Computed values

compound	symmetry	method	remark	result	experiment
PbSn4S5	I4/mmm	PBEsol	-	crystal density 5.835 g/cm^3; mean nearest-neighbor separation 2.839 angstrom; a 4.077 angstrom; unit-cell edge length c 28.84 angstrom; average S-site bond length (6 nearest neighbors) 2.884 angstrom	PbSn4S5 (montesite): density = 5.66 g/cm³ (natural, massive; species status uncertain)
TaHf2WO8	Cmm2	PBEsol	-	crystal density 9.824 g/cm^3; mean nearest-neighbor separation 2.020 angstrom; a 6.826 angstrom; b-axis length 6.877 angstrom; unit-cell edge length c 6.119 angstrom; average Hf-site bond length (6 nearest neighbors) 2.102 angstrom	-
Nb2WCN2	Pm	r²SCAN	-	crystal density 9.976 g/cm^3; mean nearest-neighbor separation 2.083 angstrom; a 5.180 angstrom; b-axis length 2.885 angstrom; unit-cell edge length c 5.244 angstrom; interaxial angle β in the conventional cell 119.6 °	-
InScAl2N4	Cm	PBEsol	-	crystal density 4.461 g/cm^3; mean nearest-neighbor separation 1.944 angstrom; a 12.17 angstrom; b-axis length 3.295 angstrom; unit-cell edge length c 5.652 angstrom; interaxial angle β in the conventional cell 117.6 °	-
manganese phosphide	Pnma	PBEsol	doubtful: the cells may be in different spin or electronic states, so their differences needn't come from the stated change	crystal density 6.443 g/cm^3; mean nearest-neighbor separation 2.238 angstrom; a 5.248 angstrom; b-axis length 2.900 angstrom; unit-cell edge length c 5.820 angstrom; average Mn-site bond length (6 nearest neighbors) 2.283 angstrom	density = 5.706 g/cm³ (X-ray), a = 5.26, b = 3.173, c = 5.916 Å (diffraction, on the paper's own axes)
MgZnO2	Cm	PBE	-	crystal density 4.122 g/cm^3; mean nearest-neighbor separation 1.990 angstrom; a 10.46 angstrom; b-axis length 6.582 angstrom; unit-cell edge length c 7.725 angstrom; interaxial angle β in the conventional cell 132.5 °	-
Nb2GeSn	P3m1	PBE	-	crystal density 7.530 g/cm^3; mean nearest-neighbor separation 2.841 angstrom; a 3.242 angstrom; unit-cell edge length c 18.27 angstrom; average Nb-site bond length (4 nearest neighbors) 2.799 angstrom	-
ZrTi3NbN5	I4mm	r²SCAN	-	crystal density 6.361 g/cm^3; mean nearest-neighbor separation 2.120 angstrom; a 3.086 angstrom; unit-cell edge length c 21.81 angstrom; average Zr-site bond length (6 nearest neighbors) 2.197 angstrom	-
CuAlC2O6	R-3	PBE	-	crystal density 3.683 g/cm^3; mean nearest-neighbor separation 1.462 angstrom; a 4.629 angstrom; unit-cell edge length c 15.35 angstrom; average Al-site bond length (6 nearest neighbors) 1.923 angstrom	-
sodium hydroxide	P4/nmm	PBE	-	crystal density 1.494 g/cm^3; mean nearest-neighbor separation 1.429 angstrom; a 4.365 angstrom; shortest Na nearest-neighbor distance 2.344 angstrom	NaOH (Cmcm): density = 2.03 g/cm³
Ag5As	R32	PBEsol	-	crystal density 10.01 g/cm^3; mean nearest-neighbor separation 2.856 angstrom; a 5.035 angstrom; unit-cell edge length c 13.92 angstrom; average Ag-site bond length (12 nearest neighbors) 2.885 angstrom	-
AlGaN2	P3m1	PBE	-	crystal density 4.624 g/cm^3; mean nearest-neighbor separation 1.925 angstrom; a 3.173 angstrom; unit-cell edge length c 10.28 angstrom; average N-site bond length (4 nearest neighbors) 1.938 angstrom	-